Simulation summary

Bi2SbGaSe6 (space group R3m); HSE06+D3(BJ); theoretical band gap: 0.56 eV
Mn3NbTe4 (space group P-43m); HSE; theoretical band gap: 0.00 eV
Cr3C2 (space group Cmcm), -1.2% strain applied along the [010] axis; HSE12; theoretical band gap: 0.00 eV; vs measured: unstrained Cr3C2 (Pnma): band gap 0 eV (metallic, no gap)
Y3Sc3Ta2O14 (space group C2), on the lattice of Y3Lu3Ta2O14; HSE; theoretical band gap: 5.07 eV
C2H4N4 (space group P21/c), P = 0.5 GPa; GW (G0W0@HSE06); theoretical band gap: 7.89 eV
c-BN; revTPSS; theoretical band gap: 4.31 eV; vs measured: band gap 6.4 eV (zincblende, 300 K)
cubic NbC, under biaxial strain of +1.6% in the (110) plane, other dimensions fixed; MS-PBEl; theoretical band gap: 0.00 eV; vs measured: unstrained NbC (NaCl type, Fm-3m): band gap 0 eV (a metal, no gap)
C4H4GaI3N2 (space group P-1); SCAN0; theoretical band gap: 4.26 eV
MnCaBaO4 (space group I4mm), fixed BaSrMnO4 cell; mBJ; theoretical band gap: 1.45 eV
Zn4Cd2STe2Se3 (space group Cm), (001)-plane biaxial strain: -1%; GGA-PBEsol; theoretical band gap: 0.81 eV
Al9NiRu2Nb4 (space group P4mm); r²SCAN; theoretical band gap: 0.00 eV
Ru2ZnGa (space group I4/mmm); r²SCAN; theoretical band gap: 0.00 eV
C6H10O3 (space group P32), at 4 GPa; evGW@r2SCAN; theoretical band gap: 8.70 eV
ordered Pt2AuSe1.5S1.5 (space group P3m1); HSE03; theoretical band gap: 0.00 eV
BaRu2AsP (space group I4mm); r2SCAN-L; theoretical band gap: 0.00 eV
double perovskite WCa3O6, +2.4% strain applied along the [100] axis; TASK; theoretical band gap: 4.10 eV; vs measured: unstrained WCa3O6 (P21/c): band gap 3.6 eV (powder, diffuse reflectance)
C2H6N10S2 (space group P-1), at 1.5 GPa; HSE06+D3(BJ); theoretical band gap: 3.34 eV
Al2SeSCl2 (space group Pm); GW (G0W0@HSE06); theoretical band gap: 6.00 eV
CuZnInSe3 (space group Cm); HSE; theoretical band gap: 0.43 eV
Zr2HfCo2S8 (space group C2/m); LDA; theoretical band gap: 0.00 eV
TiSn2Se6 (space group R-3), on the lattice of TiSn2S6; HSE06+D3(BJ) (remark: doubtful); theoretical band gap: 0.30 eV
AuMgSb (space group P63/mmc); HSE; theoretical band gap: 0.00 eV
Ir2W (space group C2/m); HISS; theoretical band gap: 0.00 eV
Ga2S2Te (space group I41md), +0.5% strain applied along the [100] axis; DSH; theoretical band gap: 3.49 eV
V2Sr2O7 (space group C2/m); sX-LDA; theoretical band gap: 4.90 eV; vs measured: V2Sr2O7 (P-1): band gap 2.97 eV (powder, UV-visible absorption edge)
VNa2AgSe4 (space group I-42m), fixed KNa2VSe4 cell; N12-SX; theoretical band gap: 1.23 eV
Cu2AgNi (space group P2/m), (100)-plane biaxial strain: -1%; HSE; theoretical band gap: 0.00 eV
AuCu3Rh2La4 (space group Cm), (001)-plane biaxial strain: +2%; vdW-DF-C09; theoretical band gap: 0.00 eV
Ti3Y5N8 (space group R-3m), +0.8% strain applied along the [1-100] axis; LDA; theoretical band gap: 0.00 eV
MoSe2 (space group C2/m); vdW-DF2; theoretical band gap: 0.00 eV; vs measured: MoSe2 (P63/mmc): band gap 1.1 eV (indirect)
SnHfSr3O7 (space group I4mm); HSE; theoretical band gap: 4.70 eV
Cs2InCl5 (space group P4/mmm), +0.5% uniaxial strain along [100]; MN12-SX; theoretical band gap: 3.81 eV